Computed values

compound  space group  case  functional  remark  result  expt.
double perovskite Ba₂YSbO₆  -  strained +2.25% in shear between [110] and [001]  AM05  -  calculated energy band gap 3.98 eV  -
La2SSe2  C2/m  -  evGW@r2SCAN  -  calculated energy band gap 3.43 eV  -
MnPd₃Ni₁₂ intermetallic  P4/mmm  -  HSE06  doubtful: it includes the strain energy of another functional's geometry  ΔEf -0.13 eV per atom  -
Fe5Mn3  I4/mmm  -  PBEsol  without LO-TO splitting  maximum zone-center phonon frequency (no LO-TO splitting) 309 1/cm  -
CBrN  I4mm  -  r2SCAN+D4  -  electron band mass 0.74 m₀  -
Sc₃Co₂Ga intermetallic  P4/mmm  ferromagnetic  r2SCAN  -  calculated energy band gap 0.00 eV  -
TaCo4Ge5  P4/mmm  -  PET-OMat-S (machine-learned potential)  -  lowest q = 0 optical phonon frequency ν_opt (minus sign if imaginary) 27.50 1/cm  -
Ti₆Al₂C (titanium aluminum carbide)  Fm-3m  -  SevenNet-0 (machine-learned potential)  -  Hill-averaged shear modulus GH 24.53 GPa; Young's modulus E in the Hill approximation 69.07 GPa; Poisson's ratio (Voigt–Reuss–Hill average) 0.407; longitudinal wave speed cL in a polycrystal 6.120 km s⁻¹; transverse sound velocity vt of the polycrystalline aggregate 2.418 km s⁻¹; θD from elastic constants 327.0 K  -
In4Al3As4P3  R3m  -  PET-OMAD-S (machine-learned potential)  -  Hill-averaged shear modulus GH 30.94 GPa; Young's modulus E in the Hill approximation 79.95 GPa; single-crystal elastic constant C11 111.1 GPa; single-crystal elastic constant C12 43.31 GPa; single-crystal elastic constant C13 36.52 GPa; single-crystal elastic constant C33 121.7 GPa  -
Pb₂CaB₆O₁₂  R-3  -  r2SCAN  doubtful  electron band mass 1.89 m₀  -
ZrV₂WN₂ (zirconium vanadium tungsten nitride)  P4mm  -  PBEsol  -  electronic DOS in a window of about ±0.4 eV centered on the Fermi energy 0.538 states/eV per atom  -
Sr₂SnO₄ (strontium tin oxide)  P2₁/c  +0.8% [010] uniaxial strain  r2SCAN+rVV10  -  calculated lowest direct bandgap 2.974 eV  unstrained Sr2SnO4 (Cmce): optical gap 4.6 eV (roughly, at an unstated temperature, by optical absorption)
HfRh4In2Si  P4/mmm  +2% biaxial strain in the (001) plane  PET-OMat-S (machine-learned potential)  -  strain energy per atom 6.534 meV per atom; mean in-plane normal stress in the tension-positive convention 2.915 GPa  -
Zn₃ScInSe₆ (zinc scandium indium selenide)  R3  -  vdW-DF2  -  calculated energy band gap 1.46 eV  -
InGeS₃  C2/m  under 1.5 GPa pressure  r2SCAN+D3(BJ)  -  distance from germanium to the furthest atom in its first coordination sphere 2.257 Å; change in cell volume -3.949 %  -
LiAu₂ intermetallic  Fd-3m  constrained to the LiPt₂ lattice  HSE06  -  electronic DOS in a window of about ±0.2 eV centered on the Fermi energy 0.191 states/eV per atom  -
Al4B2N2As3P  P1  -  B1WC  -  calculated energy band gap 0.98 eV  -
Ga  R-3m  (0001)-plane biaxial strain: -0.75%  PBEsol  -  electronic DOS in a window of about ±0.4 eV centered on the Fermi energy 0.270 states/eV per atom; mean in-plane normal stress in the tension-positive convention -0.896 GPa  -
AgGa₆Sn intermetallic  Cmmm  Cmmm-ordered  PBEsol  -  ΔEf 0.02 eV per atom  -
RhCu3Al6  P3m1  -  r2SCAN  -  unit-cell edge length a 4.140 Å; c 9.965 Å; density 5.113 g/cc; mean nearest-neighbor separation 2.463 Å  -
TiRh₄Al₅ intermetallic  P4/mmm  (001)-plane biaxial strain: -0.75%  MS-B86bl  -  average volume per atom 13.8 Å^3/atom  -
Ni₂CuSn₄ intermetallic  R-3m  +2% equibiaxial strain in (0001), other strain components zero  PBEsol  -  calculated energy band gap 0.00 eV  -
Hf₃MoSe₆ (hafnium molybdenum selenide)  R-3  -  r2SCAN  -  ΔEf -1.23 eV per atom  -
TiVO4  Cmmm  -  r2SCAN  doubtful: it includes the strain energy of another functional's geometry  energy difference ΔE with respect to the I41md ordered configuration 15.79 meV per atom  -